Task: estimate the rVV10 result for a neutral Ta vacancy in TaSn3S2Se6 in P3m1 (48-atom cell).
Answer: electronic DOS in a window of about ±0.4 eV centered on the Fermi energy 0.273 states/eV per atom

Q: What does r2SCAN give for the (010) surface of Nb2WTiO8 in Cmmm (10.3 Å film)?
A: The surface energy γ is 1.13 J/m2.

Task: estimate the PBEsol result for a (11-20)-oriented surface of HgCd2O3 in R-3m (film thickness 3.4 Å).
Answer: surface energy γ 0.52 J/m2

Q: What does DD-r2SCANH give for a neutral native Fr interstitial in InScFr2Cl6 in Fm-3m (30-atom host supercell) (remark: doubtful)?
A: The net spin magnetisation per cell is 0.500 μ_B and the largest local magnetic moment (spin contribution) is 0.167 μ_B.

Task: estimate the r2SCAN+D3(BJ) result for a two-dimensional (2D) nanosheet of Ga2In4Te3Se3 in Cm (2 layers thick).
Answer: cleavage energy Ecl 0.28 J/m2

Q: What does WC give for Hf substituting for La in La2Cu2O5 in P42/m (1 in 8) (remark: doubtful: it includes the strain energy of another functional's geometry)?
A: The substitution energy E_sub is -0.21 eV.

Q: What does PBEsol give for a (110)-oriented surface of YK2O6I in Fm-3m (film thickness 5.8 Å)?
A: The theoretical minimum direct band gap is 2.187 eV.

Task: estimate the PBEsol+DMFT result for Ag2CuAu2Ni4 in C2/m.
Answer: largest long-lived d-shell local moment in the paramagnetic state 0.442 μ_B, largest instantaneous d-shell moment m_inst 1.012 μ_B and quasiparticle mass enhancement 2.694

Q: What does PBEsol give for Pt4Co5 in I4/mmm?
A: The net spin moment is 1.16 Bohr magnetons per atom.

Task: estimate the HSE06 result for RhV2C in P63/mmc (remark: doubtful: it includes the strain energy of another functional's geometry).
Answer: E_form -0.62 eV atom⁻¹

Task: estimate the PET-OMat-S (machine-learned potential) result for substitutional Pb on the Ga site (site 2 of 3) in GaMn in R-3m (on 1 of 13 sublattice sites).
Answer: substitution energy E_sub 1.54 eV

Task: estimate the r2SCAN result for a neutral Ag-on-Y antisite in AgYSrSTe2 in Cmcm (36-atom host supercell).
Answer: average outward displacement of the defect's nearest neighbors -0.052 Å and largest displacement of a host atom 0.330 Å

Q: What does PBEsol give for NiIrBaSi2 in I-4m2 (remark: without LO-TO splitting)?
A: The highest phonon wavenumber at q = 0 (without LO–TO splitting) is 395 cm⁻¹.

Task: estimate the HSE06 result for InAlGa6As7Sb in Cm.
Answer: ρ_calc 5.163 g/cm3, average nearest-neighbor distance 2.483 Å, a-axis lattice constant 13.43 Å, length of lattice vector b 8.171 Å, length of lattice vector c 7.072 Å and conventional unit cell angle β 90.03 °

Task: estimate the DD-r2SCANH result for a neutral vacant Pb site (site 1 of 3) in Sn2TiPb3O9 in P3m1 (30-atom host supercell).
Answer: theoretical width of the largest electronic gap close to EF 3.408 eV, theoretical E_gap (HOMO-LUMO) 0.000 eV, net spin magnetisation per cell 2 μ_B and largest local magnetic moment (spin contribution) 0.248 μ_B

Q: What does r2SCAN give for TiHfAsP in P-3m1?
A: The a-axis lattice constant is 3.640 Å and the length of lattice vector c is 12.21 Å.

Task: estimate the r2SCAN result for SnCa4Te5 in I4/mmm.
Answer: a-axis lattice constant 4.517 Å and length of lattice vector c 32.04 Å

Task: estimate the r2SCAN+D3(BJ) result for Pt3SnS4Se4 in Cm.
Answer: E_form -0.48 eV atom⁻¹

Task: estimate the HSE06 result for a (110)-oriented surface of RuHf2 in P4/mmm (film thickness 6.8 Å) (remark: doubtful: it includes the strain energy of another functional's geometry).
Answer: surface energy γ 2.14 J/m2

Task: estimate the HISS result for Ni3Pd4TiGe4 in P-42m.
Answer: electronic DOS in a window of about ±0.4 eV centered on the Fermi energy 0.320 states/eV per atom, spin polarization near EF -7.87 % and largest local magnetic moment (spin contribution) 1.170 μ_B

Q: What does r2SCAN give for HgCd5S3Se3 in Cm?
A: The hole effective mass (harmonic mean over directions) is 0.278 m_0.

Q: What does r2SCAN+D3(BJ) give for substitutional S on the O site (site 3 of 8) in TaBiO4 in P-1 (on 1 of 16 sublattice sites)?
A: The theoretical width of the largest electronic gap close to EF is 2.740 eV and the theoretical E_gap (HOMO-LUMO) is 2.740 eV.
In the lab, undoped TaBiO4 (P-1) shows a band gap of 2.77 eV (powder, UV-visible diffuse reflectance).

Task: estimate the PBEsol result for substitutional Zr on the Sc site (site 2 of 2) in Ag5Sc4Mg in P4/mmm (on 1 of 16 sublattice sites).
Answer: electronic DOS in a window of about ±0.4 eV centered on the Fermi energy 0.892 states/eV per atom

Q: What does AM05 give for a neutral vacant Nb site (next to 12 Co, 1 Nb and 3 Ta) in Co8WNb2Ta in P3m1 (36-atom cell, chemical potentials of the pure elements) (remark: doubtful: it includes the strain energy of another functional's geometry)?
A: The formation energy E_f is 3.30 eV.

Q: What does HSE06+D3 give for a sheet of AlOCl in Pca21 (1 layer)?
A: The electron affinity χ is 3.23 eV.

Task: estimate the HSE06 result for Cu substituting for Cd (site 1 of 6) in Cd8S5SeTe2 in Pmm2 (1 in 16) (remark: doubtful: it includes the strain energy of another functional's geometry).
Answer: substitution energy E_sub 1.49 eV

Task: estimate the HSE12 result for a (11-20)-oriented surface of Ti3HfC2N2 in R3m (film thickness 7.7 Å).
Answer: theoretical energy gap 0.00 eV

Q: What does SG4 give for Pb3CdS4 in Imm2 (remark: doubtful: it includes the strain energy of another functional's geometry)?
A: The E_form is -0.42 eV atom⁻¹.

Q: What does r2SCAN give for substitutional Br on the O site in 2H-AlCuO2 in P63/mmc (on 1 of 16 sublattice sites)?
A: The a-axis lattice constant is 2.890 Å, the length of lattice vector c is 11.68 Å, the mean distance between the dopant and its 4 nearest neighbours is 2.463 Å and the relative change in mean atomic volume is 6.335 %.

Q: What does LDA give for D019 Ir3W?
A: The electronic DOS in a window of about ±0.4 eV centered on the Fermi energy is 0.562 states/eV per atom.

Q: What does LDA give for substitutional Si on the Ge site in GaNaGeS4 in I-4 (on 1 of 4 sublattice sites) (remark: doubtful: it includes the strain energy of another functional's geometry)?
A: The substitution energy E_sub is -1.06 eV.

Task: estimate the DD-r2SCANH result for substitutional Ag on the Cd site (next to 1 S and 3 Te) in Cd3STe2 in P3m1 (8.33% Ag doping) (remark: doubtful).
Answer: theoretical width of the largest electronic gap close to EF 0.924 eV, net spin magnetisation per cell 0.000 μ_B and largest local magnetic moment (spin contribution) 0.000 μ_B